According to a test of r2SCAN's magnetic order (no splitting calculated), tetragonal copper metaphosphate [No. 122] has an average altermagnetic spin splitting (HSE06) of 0.000 eV.
At the DFT (PBEsol) level, V4WO13 [Pmm2] shows a formation energy of -2.28 eV/atom.
At the r2SCAN+rVV10 level, trigonal TlCr(SeO$_4$)$_2$ [No. 147] shows a cell volume per atom of 14.5 Å3/atom.
According to DFT (PBE), orthorhombic strontium ruthenium boride SrRu$_2$B$_2$ [No. 70] has a magnetic moment per atom of 0.00 μ_B/atom.
At the DD-r2SCANH with spin-orbit coupling level, tetragonal BiThO$_3$F [No. 129] shows a calculated band gap of 4.45 eV.
According to r2SCAN+rVV10, monoclinic Ni-Rh-Hg-Pb compound Ni$_2$Rh$_4$Hg$_7$Pb$_5$ [No. 8] has a bulk modulus of 83 GPa.
At the r2SCAN meta-GGA level, tetragonal calcium gadolinium silicide Ca$_3$GdSi$_8$ [No. 115] shows a magnetic moment per atom of 0.00 μ_B/atom.
According to r2SCAN meta-GGA, aluminum phosphate-20 has a cell volume per atom of 19.4 Å3/atom. In experiments on it, the volume is 20.62 Å³/atom (295 K, diffraction).
According to HSE06 hybrid DFT, monoclinic RuPS [No. 14] has a calculated minimum direct energy gap of 1.84 eV.
According to DFT (PBE), Be2(BO3)F [R-3c] has a cell volume per atom of 10.4 Å3/atom. Measurements on it find a volume of 10.16 Å³/atom (153 K, diffraction).
At the r2SCAN meta-GGA level, cubic manganese gallium sulfide Mn$_2$GaS$_4$ [No. 227] shows a magnetic moment per atom of 1.28 μ_B/atom.
According to PBE+U linear response, rhombohedral cesium copper tin fluoride Cs$_2$Cu$_3$SnF$_{12}$ [No. 166] (transition: Curie) has a Weiss constant θ from linear-response J$_{ij}$ of -166 K.
At the r2SCAN+U level, LiMnRuO4 [Imma] shows a density of 5.05 g cm⁻³, a formation energy ΔE$_{cp}$ relative to the most competing phases of 88 meV per atom and an electronic density of states at the Fermi level N(E$_F$) of 0.13 per eV per atom.
According to r2SCAN meta-GGA, tetragonal Zr$_2$Ti$_2$SbAs [No. 107] has a formation energy of -0.89 eV/atom.
At the r2SCAN+U level, triclinic sodium manganese oxide Na$_3$Mn$_2$O$_5$ [No. 1] shows a cell volume per atom of 10.4 Å3/atom.
At the r2SCAN+rVV10 level, orthorhombic CsZnAsO$_4$ [No. 33] shows a cell volume per atom of 17.8 Å3/atom.
According to r2SCAN meta-GGA, trigonal rubidium titanium tantalum telluride Rb$_2$TiTaTe$_6$ [No. 164] has a cell volume per atom of 35.0 Å3/atom.
According to r2SCAN meta-GGA, BaCd(CO3)2 [P63/m] has a cell volume per atom of 13.9 Å3/atom.
According to r2SCAN meta-GGA, hexagonal rhodium platinum boride Rh$_2$Pt$_7$B [No. 194] has a magnetic moment per atom of 0.22 μ_B/atom.
At the r2SCAN meta-GGA level, monoclinic manganese technetium fluoride MnTcF$_6$ [No. 13] shows a calculated minimum direct energy gap of 0.50 eV.
At the DFT (PBE) level, TaOsB [P-62m] shows a cell volume per atom of 12.6 Å3/atom.
According to r2SCAN meta-GGA, LuCrSe3 [Cmcm] has a calculated minimum direct energy gap of 0.50 eV.
According to r2SCAN+rVV10, tetragonal rubidium sodium copper selenide RbNa$_2$CuSe$_2$ [No. 139] has a magnetic moment per atom of 0.00 μ_B/atom.
According to HSE06 hybrid DFT, rhombohedral Ba$_4$TiPo$_3$O$_{12}$ [No. 146] has a formation energy of -2.11 eV/atom.
According to r2SCAN meta-GGA, C15 ZrW$_2$ has a magnetic moment per atom of 0.00 μ_B/atom.
At the r2SCAN+rVV10 level, grumiplucite (Bi$_2$HgS$_4$) shows a cell volume per atom of 25.4 Å3/atom. In the lab, Bi2HgS4 (C2/m) shows a volume of 25.32 Å³/atom (diffraction).
According to DFT (PBE), hexagonal titanium niobium silicide TiNbSi [No. 189] has a density of 5.85 g cm⁻³, a cohesive energy of the solid of 6.29 eV/atom and an electronic density of states at the Fermi level N(E$_F$) of 0.69 per eV per atom.
According to r2SCAN meta-GGA, beta-NaFeO2-type lithium iron(III) oxide has a maximum altermagnetic splitting ΔE$_{max}$ of 0.13 eV, an average altermagnetic spin splitting of 0.020 eV and an E(lowest non-altermagnetic order) − E(lowest altermagnetic order) of 72.0 meV per magnetic atom.
At the r2SCAN+rVV10 level, rhombohedral RbKGe$_2$Cl$_6$ [No. 146] shows a density of 2.75 g cm⁻³, a formation energy ΔE$_{cp}$ relative to the most competing phases of 32 meV per atom and a cohesive energy of the solid of 3.30 eV/atom.
According to r2SCAN meta-GGA, Ti2Mo2N3 [R-3m] has a G of 155.3 GPa and a tensile modulus of 399 GPa.
According to r2SCAN meta-GGA, Cs2Cr7O16 [P-42m] has a calculated minimum direct energy gap of 0.54 eV.
According to r2SCAN meta-GGA, rhombohedral Sc-Fe-Co compound ScFe$_2$Co$_3$ [No. 160] has a density of 7.18 g cm⁻³, a formation energy ΔE$_{cp}$ relative to the most competing phases of 98 meV per atom, a cohesive energy of the solid of 4.74 eV/atom and an electronic density of states at the Fermi level N(E$_F$) of 0.71 per eV per atom.